DFT results

WC gives Ga2Nb3Ti3 (space group No. 25) an average DOS within approximately ±0.2 eV of the Fermi level of 1.316 states/eV per atom.
PBEsol+D3(BJ) predicts that GaSbP2 (space group No. 115) (on the lattice of GaAlP2) has an average DOS within approximately ±0.2 eV of the Fermi level of 0.586 states/eV per atom.
PBEsol predicts that AgCoMn2Sb2 (space group No. 160) (on the lattice of Mn2CoCuSb2) has an average DOS within approximately ±0.2 eV of the Fermi level of 0.261 states/eV per atom, a spin polarization P close to the Fermi level of 97.45 % and a largest local magnetic moment (spin contribution) of 3.687 Bohr magnetons.
Measurements on Co5Th (P6/mmm) find an ordered moment of 1.16 μB (for Co, magnetization). optB86b-vdW predicts that CaCu5-type Co5Th has an average DOS within approximately ±0.2 eV of the Fermi level of 1.586 states/eV per atom, a spin polarization P close to the Fermi level of -65.28 % and a largest local magnetic moment (spin contribution) of 1.301 Bohr magnetons.
PBEsol predicts that L12 Au3Ag (space group No. 221) (+0.5% biaxial strain in the (001) plane) has an average DOS within approximately ±0.2 eV of the Fermi level of 0.262 states/eV per atom, a mean Fermi velocity ⟨v_F⟩ of 9.997 10⁵ m/s, a ΔE vs. the undeformed cell of 0.352 meV/atom and a direction-averaged in-plane stress σ_ip (positive for tension) of 0.603 GPa.
PBE gives LiIr (space group P-6m2) an average DOS within approximately ±0.2 eV of the Fermi level of 0.667 states/eV per atom.
PBEsol predicts that cubic Laves phase Ni2Zr has an average DOS within approximately ±0.2 eV of the Fermi level of 1.015 states/eV per atom.
LDA gives a freestanding sheet of SnMoS4 (on the lattice of VSnS4) an average DOS within approximately ±0.2 eV of the Fermi level of 0.434 states/eV per atom.
SCAN gives Nb2Hf2CN3 (space group No. 6) (+1.5% biaxial strain in the (001) plane, other dimensions held) an average DOS within approximately ±0.2 eV of the Fermi level of 0.250 states/eV per atom.
revPBE+D3(BJ) gives LiGaTe2 (lithium gallium ditelluride) (space group No. 160) (remark: doubtful) an average DOS within approximately ±0.2 eV of the Fermi level of 0.027 states/eV per atom.
WC predicts that WSiC2 (space group No. 186) has an average DOS within approximately ±0.2 eV of the Fermi level of 0.477 states/eV per atom.
PBE+SOC predicts that fluorite-type PtGa2 (space group Fm-3m) has an average DOS within approximately ±0.2 eV of the Fermi level of 0.422 states/eV per atom and a mean Fermi velocity ⟨v_F⟩ of 9.382 10⁵ m/s.
PBEsol gives Ca2Hg2AsSb (space group No. 99) (on the lattice of Na2Ca2AsSb) an average DOS within approximately ±0.2 eV of the Fermi level of 0.551 states/eV per atom.
LDA gives a freestanding sheet of TiHfSe4 (remark: doubtful) an average DOS within approximately ±0.2 eV of the Fermi level of 0.172 states/eV per atom.
PBE predicts that In2Fe4NbTa (space group No. 166) (remark: doubtful) has an average DOS within approximately ±0.2 eV of the Fermi level of 0.200 states/eV per atom.
PBEsol predicts that Co2Rh3Ru (space group No. 12) (+2.4% biaxial strain in the (001) plane, other dimensions held) has an average DOS within approximately ±0.2 eV of the Fermi level of 1.504 states/eV per atom, a spin polarization P close to the Fermi level of -4.17 %, a largest local magnetic moment (spin contribution) of 1.426 Bohr magnetons and a direction-averaged in-plane stress σ_ip (positive for tension) of 13.66 GPa.
r²SCAN predicts that Ti2SiGe (space group Pmmm) (-0.8% uniaxial strain along [100]) has an average DOS within approximately ±0.2 eV of the Fermi level of 0.522 states/eV per atom.
PBE gives ZnMgSe2 (space group No. 123) (+4.5% shear strain between [110] and [001]) (remark: doubtful) an average DOS within approximately ±0.2 eV of the Fermi level of 0.139 states/eV per atom.
PBE predicts that Pt6PbSb (space group P4/mmm) (+0.75% uniaxial strain along [110]) (remark: doubtful) has an average DOS within approximately ±0.2 eV of the Fermi level of 0.523 states/eV per atom.
SCAN gives SiC (carborundum) (space group No. 194) an average DOS within approximately ±0.2 eV of the Fermi level of 0.097 states/eV per atom.
PBEsol predicts that Mo2W2ZrHf (space group No. 44) has an average DOS within approximately ±0.2 eV of the Fermi level of 0.478 states/eV per atom.
r²SCAN gives Ni3PdFe2Mn2 (space group No. 47) (+1.5% uniaxial strain along [010]) an average DOS within approximately ±0.2 eV of the Fermi level of 0.526 states/eV per atom, a spin polarization P close to the Fermi level of -45.98 % and a largest local magnetic moment (spin contribution) of 3.777 Bohr magnetons.
optB88-vdW gives Hf2S3Te (space group P3m1) an average DOS within approximately ±0.2 eV of the Fermi level of 0.377 states/eV per atom.
PBE+D3(BJ) predicts that VInTe2Se2 (space group No. 187) has an average DOS within approximately ±0.2 eV of the Fermi level of 0.650 states/eV per atom, a spin polarization P close to the Fermi level of -13.10 % and a largest local magnetic moment (spin contribution) of 1.120 Bohr magnetons.
PBEsol predicts that SrBaO2 (space group No. 166) (on the lattice of BaHgO2) has an average DOS within approximately ±0.2 eV of the Fermi level of 0.844 states/eV per atom, a mean Fermi velocity ⟨v_F⟩ of 1.583 10⁵ m/s, a c11 of 81.73 GPa, a c12 of 43.91 GPa, a c13 of 67.62 GPa and a c33 of 136.1 GPa.
PBEsol predicts that AlMg (space group No. 166) has an average DOS within approximately ±0.2 eV of the Fermi level of 0.397 states/eV per atom and a mean Fermi velocity ⟨v_F⟩ of 11.99 10⁵ m/s.
LDA gives PtTi3Si4 (space group No. 6) (+0.8% biaxial strain in the (001) plane) an average DOS within approximately ±0.2 eV of the Fermi level of 0.654 states/eV per atom.
r²SCAN gives Si4C (space group No. 8) an average DOS within approximately ±0.2 eV of the Fermi level of 0.087 states/eV per atom.
rev-vdW-DF2 predicts that InFePBr (space group P4mm) (on the lattice of InScPBr) has an average DOS within approximately ±0.2 eV of the Fermi level of 0.942 states/eV per atom, a mean Fermi velocity ⟨v_F⟩ of 1.922 10⁵ m/s, a spin polarization P close to the Fermi level of -12.81 % and a largest local magnetic moment (spin contribution) of 2.890 Bohr magnetons.
PBE predicts that PdNi (space group No. 164) (-2.25% uniaxial strain along [1-100], other dimensions held) has an average DOS within approximately ±0.2 eV of the Fermi level of 1.952 states/eV per atom, a mean Fermi velocity ⟨v_F⟩ of 2.053 10⁵ m/s, a spin polarization P close to the Fermi level of -74.31 %, a largest local magnetic moment (spin contribution) of 0.805 Bohr magnetons, a ΔE vs. the undeformed cell of 5.603 meV/atom and a uniaxial stress (tension positive) of -6.174 GPa.
PBE predicts that Al2Ta5C3 (space group No. 166) (at 8 GPa) has an average DOS within approximately ±0.2 eV of the Fermi level of 0.179 states/eV per atom.
TPSS predicts that SrAl2Si2 (space group P-3m1) (at 3 GPa) has an average DOS within approximately ±0.2 eV of the Fermi level of 0.138 states/eV per atom.